Calculated properties

hexagonal osmium monoboride | TM | V/N: 10.2 A^3/atom
NbTa2Mo6 (P-31m) | r2SCAN meta-GGA | phonon resistivity ρph perpendicular to c at room temperature: 5.162 μΩ cm | ρc (phonon-limited, 300 K): 4.614 μΩ cm | electron-phonon interaction constant lambda: 0.253 | electron mean free path at room temperature: 17.11 nm
SnSc3O (Pm-3m, cubic) | MACE-MPA-0 (machine-learned potential) | V/N: 18.2 A^3/atom
nickel diselenide (P-3m1, trigonal) | DFT-LDA | minimum optical phonon frequency ω_min at the Γ point (imaginary modes negative): 121.3 cm^-1
NaInS2 (P3m1) | PET-MAD-S 1.6 (machine-learned potential) | minimum optical phonon frequency ω_min at the Γ point (imaginary modes negative): 88.63 cm^-1
BiGaS3 (P2_1/m, monoclinic) | HSE06 hybrid DFT | calculated energy gap: 1.76 eV
In7P2Sb5 (R3m, rhombohedral) | DFT (PBEsol) (remark: metallic, and in good metals electrons carry most of the heat; the lattice part leaves out scattering by electrons, so may be too high) | minimum optical phonon frequency ω_min at the Γ point (imaginary modes negative): 20.96 cm^-1 | average lattice thermal conductivity at room temperature: 7.118 W m-1 K-1 | κph(300 K) perpendicular to the c axis: 7.599 W m-1 K-1 | c-axis component of the lattice thermal conductivity tensor at room temperature: 6.156 W m-1 K-1 | κl,avg (300 K, no isotope scattering): 7.146 W m-1 K-1
AgCu2Ru (F-43m, cubic) | r2SCAN meta-GGA | calculated density: 10.03 g/cm^3 | average nearest-neighbor distance: 2.624 Å | unit cell dimension a: 6.060 Å | mean distance between the silver site and the 8 closest atoms: 2.624 Å
TaPt2 (Immm) | rev-vdW-DF2 | V/N: 15.9 A^3/atom [experiment: TaPt2 (Cmcm): volume = 15.90 Å³/atom (diffraction)]
Mo3Cu (Immm) | r2SCAN meta-GGA | intrinsic resistivity at 300 K: 25.4 μΩ cm
Y3InN (Pm-3m) | AM05 | bulk modulus B0: 91 GPa
InAl2N3 (P3m1), +1.5% uniaxial strain along [0001] | r2SCAN meta-GGA | unit cell dimension a: 3.217 Å | c: 8.145 Å | calculated density: 4.794 g/cm^3 | average nearest-neighbor distance: 1.929 Å | minimum first-shell coordination distance d_min of Al: 1.867 Å | longest Al bond length in the first coordination shell: 1.959 Å
CdMgSTe (R3m, rhombohedral), under biaxial strain of +1% in the (0001) plane | DFT (PBEsol) | strain energy Es: 1.373 meV/atom | mean in-plane stress σ∥ (positive = tensile): 0.804 GPa
K3CsH4 (I4/mmm, tetragonal) | r²SCAN+D3(BJ) | V/N: 24.8 A^3/atom
Cd2Pt3 (P-3m1, trigonal) | DFT (PBEsol) | bulk modulus B0: 190 GPa
tin monoxide (P6_3mc, hexagonal) | HISS | calculated energy gap: 1.41 eV [experiment: SnO (P4/nmm): band gap = 0.7 eV]
LiCaP (P4/nmm) | r2SCAN meta-GGA | V/N: 19.2 A^3/atom
PbGaFe (F-43m, cubic) | PET-OMat-S (machine-learned potential) (remark: not the ground state) | bulk modulus B0: 59 GPa
PtTi4 (R-3m, rhombohedral) | r2SCAN meta-GGA | V/N: 16.1 A^3/atom
MgZnHg4Se4Te2 (Cm) | r2SCAN meta-GGA | mean interatomic distance between zinc and its 4 nearest neighbouring atoms: 2.541 Å | mean interatomic distance between mercury and its 4 nearest neighbouring atoms: 2.741 Å
AlGa4InP6 (P3m1, trigonal) | SG4 (remark: doubtful) | effective mass of electrons: 0.38 m_0
ZnAuIrZr (I-4m2, tetragonal) | r2SCAN meta-GGA (remark: doubtful) | intrinsic resistivity at 300 K: 52.6 μΩ cm
V3Ti3C4Si2 (P3m1, trigonal) | DFT (PBEsol) | bulk modulus B0: 217 GPa
Mg4ZnSe5 (I-4m2) | PBEsol+U | effective mass of electrons: 0.17 m_0
NaH2SI (Pmma, orthorhombic) | HSE06 hybrid DFT | calculated energy gap: 4.81 eV
Ta2Ba2O7 (Cmcm, orthorhombic), at 20 gigapascals | r2SCAN meta-GGA | unit cell dimension a: 3.942 Å | b-axis lattice constant: 25.12 Å | c: 5.654 Å | calculated density: 8.882 g/cm^3 | average nearest-neighbor distance: 2.013 Å | mean first-shell distance at the Ba site: 2.714 Å
BaPbI (R-3m) | HSE06+D3(BJ) | calculated energy gap: 0.00 eV
Al2Rh3Fe (P4/mmm, tetragonal), +3% [100] uniaxial strain | SevenNet-l3i5 (machine-learned potential) (remark: without LO-TO splitting) | highest-frequency Γ mode without LO–TO splitting: 371 cm^-1
corundum-type indium oxide (R-3c, rhombohedral) | HSE06 hybrid DFT | calculated energy gap: 2.73 eV [experiment: optical gap = 3.7 eV (corundum (α))]
Zn4Ag2Au4SrBa (C2/m, monoclinic) | r²SCAN+D3(BJ) | enthalpy of formation: -0.42 eV/atom
PbInScI6 (P312, trigonal) | DFT-LDA | θD from the mean sound velocity: 101.1 K
GaAl6P4As3 (R3m) | DFT (PBEsol) | enthalpy of formation: -0.48 eV/atom